crystal	case	functional	remark	computed widest gap in the density of states around EF [eV]	computed energy gap between occupied and unoccupied states [eV]	experimental value
tetradymite-type Bi₂Se₂Te	Re atom occupying a Bi lattice site (Re_Bi), 1-in-14 replacement	DD-r2SCANH	doubtful	0.478	0.478	undoped Bi2Se2Te (alloy, R-3m): band gap 0.25 eV (ARPES at 10-80 K)